Calculated properties

At the r2SCAN+rVV10 level, ZrTeSe [P-3m1, no. 164] shows a volume of 28.1 Å³/atom. According to r²SCAN, LiSm(CO3)2 [R-3] has a formation energy of -2.26 eV/atom. At the HSE06 level, LiHgB3O6 [P21/c] shows a highest vibration at Γ, with the longitudinal shift of 1592 cm⁻¹. According to r²SCAN, Mg4O3(CN2) [R-3m, no. 166] has a volume of 9.7 Å³/atom. At the HSE06 level, Li3Sb [Fm-3m] shows a volume of 17.3 Å³/atom. As measured, Li3Sb (Fm-3m) has a volume of 17.75 Å³/atom (diffraction). At the r2SCAN+rVV10 level, CsCuF4 [P4/mmm, no. 123] (spin polarisation off) shows a formation energy of -2.20 eV/atom. At the r2SCAN+rVV10 level, BaSn4Te5 [R-3m] shows a volume of 34.0 Å³/atom. According to PBEsol, SrCa3Zr4O12 [P42mc, no. 105] has a formation energy of -3.37 eV/atom. At the r²SCAN level, In2GaAlO6 [P-6m2, no. 187] shows an electronic permittivity by r2SCAN of 3.85. According to r2SCAN+rVV10, Zr3Ni3Sb4 [I-43d, no. 220] has a magnetic moment of 0.00 μB/atom. According to r2SCAN+rVV10, Zn2(TeO3)Cl2 [P21/m, no. 11] has a static dielectric constant of 14.1. At the r2SCAN+rVV10 level, ZrBrCl [P-3m1, no. 164] shows a formation energy of -1.77 eV/atom. At the a learned potential, quasi-harmonic to first order, on a structure that the potential relaxed and DFT didn't level, Zr5PdBi3 [P63/mcm] shows a thermal expansion along c at 300 K by a learned potential of 13.5 10⁻⁶/K. At the HSE06 level, wurtzite lithium chloride shows a calculated least direct gap of 7.35 eV. As measured, LiCl (Fm-3m) has a band gap of 9.5 eV (approximate, exciton absorption not clearly separated, optical absorption). According to r2SCAN+rVV10, NaHfSeS [R-3m, no. 166] has a least plasma energy over polarisations of 1.27 eV, a share of sunlight that a flat surface absorbs of 60 %, a plasmonic quality −ε1/ε2 at 633 nm of 0.00, a reflectance at 633 nm of 8 % and a share of daylight that a film 10 nm thick passes of 84 %. At the HSE06+D3 level, PtS2 (platinum disulfide) [P-3m1, no. 164] shows a calculated least direct gap of 1.43 eV, a density of 8.41 g/cm³ and an energy above competing phases of -47 meV/atom. Experiment gives it a density of 7.7 g/cm³ (CdI2 type, single crystal, slightly Pt-deficient, hydrostatic weighing). At the DD-RSH-CAM with spin-orbit coupling level, Cs2CaGeCl6 [Fm-3m, no. 225] shows a calculated band gap of 6.10 eV. At the r2SCAN+rVV10 level, PdCl3 [Immm] (remark: the magnetic order is undecided) shows a largest atomic moment of 0.18 μB, a magnetisation of 0.02 T and a lead of parallel spins over the best other order of 1 meV per magnetic atom. According to r²SCAN, GaSi2As [P3m1] has a volume of 21.4 Å³/atom. At the r2SCAN+rVV10 level, BiSbCl4 [P21, no. 4] shows a formation energy of -0.94 eV/atom. According to r²SCAN, Li21Nb3Rh2Te4 [P4/nmm, no. 129] has a density of 3.06 g/cm³, an energy above competing phases of 27 meV/atom, a cohesive energy of 2.94 eV/atom and a states at Fermi level of 0.33 per eV per atom. According to r2SCAN+rVV10, Bi2SbSe3 [P-3m1, no. 164] has a magnetic moment of 0.00 μB/atom. At the r²SCAN level, LiZrPtAl [F-43m, no. 216] shows a formation energy of -0.96 eV/atom. According to PBEsol, Mg2RhPd [Fm-3m] has a resistivity at 300 K of a square wire 8 nm wide of 25.2 μΩ cm.